## LaO12P2STa (Cc)
r²SCAN results
formation energy: -2.57 eV per atom

## Ba6InGa (I4/mmm)
r²SCAN results
formation energy: -0.26 eV per atom

## Lu2Mo3Si4 (Pnma)
r²SCAN results
formation energy: -0.72 eV per atom

## Sr3P3O10Cl (Pnma)
r²SCAN results
formation energy: -2.93 eV per atom

## F6KRb2Tb (P2_1/c)
r²SCAN results
formation energy: -3.58 eV per atom

## Au9BaZn3 (C2/m)
r²SCAN results
formation energy: -0.32 eV per atom

## KYZnBr6 (P-31c)
r2SCAN+rVV10 results
formation energy: -1.70 eV per atom

## La3Nb8O24 (C2/m)
r²SCAN results
formation energy: -3.15 eV per atom

## NbNi4P16 (C2/c)
r²SCAN results
formation energy: -0.36 eV per atom

## Ca3Co4Ga2 (C2/m)
r²SCAN results
formation energy: -0.13 eV per atom

## Pu3Ga (Pm-3m)
r²SCAN results
formation energy: -0.42 eV per atom
experiment: formation enthalpy = -158.2 kJ/mol (solution calorimetry)

## AgIn8 (I4/mmm)
r²SCAN results
formation energy: 0.02 eV per atom

## C7H6F2 (P2_1/c)
r2SCAN+rVV10 results
formation energy: -0.34 eV per atom

## MnSe4Tl3 (I-43m)
r2SCAN+rVV10 results
formation energy: -0.41 eV per atom

## HfSc2Si2 (P4/mbm)
r²SCAN results
formation energy: -0.73 eV per atom

## C9H15NOS (P-1)
r2SCAN+rVV10 results
formation energy: -0.15 eV per atom

## MnPtCu4 (C2/m)
r²SCAN results
formation energy: -0.16 eV per atom

## La3Zn8 (Immm)
r²SCAN results
formation energy: -0.36 eV per atom

## ordered Ba0.75Sr0.25ClF (P4mm)
r²SCAN results
formation energy: -3.62 eV per atom

## La11Ag4Al9 (Cmmm)
r²SCAN results
formation energy: -0.35 eV per atom

## IrLa4Pt (C2/m)
r²SCAN results
formation energy: -0.78 eV per atom

## CeN6Sr3Th2 (C2/m)
r²SCAN results
formation energy: -1.49 eV per atom

## C13H13NO2 (P-1)
r2SCAN+rVV10 results
formation energy: -0.18 eV per atom

## In12Mn (Im-3)
r²SCAN results
formation energy: 0.00 eV per atom

## Ag4CaGaIn2 (R-3m)
r²SCAN results
formation energy: -0.12 eV per atom

## Ca2Se6Tl2U (C2/m)
r2SCAN+rVV10 results
formation energy: -1.36 eV per atom

## Br5InLi4 (P3m1)
r2SCAN+rVV10 results
formation energy: -1.48 eV per atom

## AlCo2Nd2 (Immm)
r²SCAN results
formation energy: -0.15 eV per atom

## RbBePO4 (Pna21)
r²SCAN results
formation energy: -2.70 eV per atom

## BeI4NaTl (P2_1/m)
r2SCAN+rVV10 results
formation energy: -0.89 eV per atom

## Ag2MgCr2O8 (Amm2)
r²SCAN results
formation energy: -1.59 eV per atom

## Ti3CuC (Pm-3m)
r²SCAN results
formation energy: -0.43 eV per atom